Calculated properties

HfZrN2 (Pm) / DFT-r2SCAN / formation energy: -1.92 eV/atom
Cu2HfP2 (P-3m1) / DFT (LDA) (remark: doubtful: it includes the strain energy of another functional's geometry) / formation energy: -0.68 eV/atom
YInP2 (R-3m) / PET-OMat-S (machine-learned potential) / formation energy: -0.70 eV/atom
ZrPtSi2 (Pmn21) / rev-vdW-DF2 (remark: doubtful: it includes the strain energy of another functional's geometry) / formation energy: -0.68 eV/atom
ordered Zr0.5Ti0.5O2 (No. 31) / SevenNet-0 (machine-learned potential) / formation energy: -3.14 eV/atom [expt.: ZrTiO4 (Pbcn): formation enthalpy = -2024.1 kJ/mol (298 K)]
tetragonal germanium(IV) oxide / DFT (LDA) (remark: doubtful: it includes the strain energy of another functional's geometry) / formation energy: -2.05 eV/atom [expt.: formation enthalpy = -580.1 kJ/mol, or -2.004 eV/atom (298.15 K)]
ordered PtSSe0.5Te0.5 (No. 156), two-dimensional (2D) nanosheet, 1-layer / DFT (LDA) (remark: doubtful: it includes the strain energy of another functional's geometry) / formation energy: -0.35 eV/atom
ordered W0.5Mo0.5Se2 (No. 59) / MACE-MPA-0+D3(BJ) (machine-learned potential) / formation energy: -0.65 eV/atom
ScTaO4 (I-4m2) / DFT-PBEsol / formation energy: -3.27 eV/atom
Sn2HfGe3Si2O16 (Pmm2) / MACE-MPA-0 (machine-learned potential) / formation energy: -2.19 eV/atom
WVSe3S, two-dimensional (2D) nanosheet / DFT-PBEsol / formation energy: -0.70 eV/atom
TaMoN2 (P-3m1) / DFT-PBE (remark: doubtful: it includes the strain energy of another functional's geometry) / formation energy: -0.67 eV/atom
WGeSi (No. 63) / DFT-PBE / formation energy: -0.10 eV/atom
B2 cobalt monoaluminide / DFT-r2SCAN (remark: doubtful: it includes the strain energy of another functional's geometry) / formation energy: -0.54 eV/atom [expt.: formation enthalpy = -110 kJ/mol (thermochemical measurement)]
ordered Cd0.25Mg0.5Zn0.25S0.75Se0.25 (No. 8) / PET-OMAD-S (machine-learned potential) / formation energy: -1.02 eV/atom
alpha-tin(II) oxide, two-dimensional (2D) nanosheet, 1-layer / MACE-MPA-0 (machine-learned potential) (remark: doubtful: it includes the strain energy of another functional's geometry) / formation energy: -1.35 eV/atom
ordered PtS0.25Se1.75 (No. 6), two-dimensional (2D) nanosheet, 1-layer / rev-vdW-DF2 / formation energy: -0.29 eV/atom
ordered Ba0.5Sr0.5TiO3 (No. 44) / DFT-PBE / formation energy: -3.09 eV/atom
LiF (Fm-3m) / DFT-PBEsol / formation energy: -2.96 eV/atom [expt.: formation enthalpy = -146.3 kcal/mol (rock-salt)]
V2TaNbO8 (Pmm2) / DFT-r2SCAN (remark: doubtful: it includes the strain energy of another functional's geometry) / formation energy: -2.73 eV/atom
CrB-type YGe / DFT-r2SCAN (remark: doubtful: it includes the strain energy of another functional's geometry) / formation energy: -1.00 eV/atom
Sc5InN6 (No. 12) / PET-OMAD-S+D3(BJ) (machine-learned potential) / formation energy: -1.84 eV/atom
Mn3Ir (P63/mmc) / DFT-PBEsol / formation energy: -0.20 eV/atom
hexagonal Pd2Ge (No. 189) / MS2 (remark: doubtful: it includes the strain energy of another functional's geometry) / formation energy: -0.60 eV/atom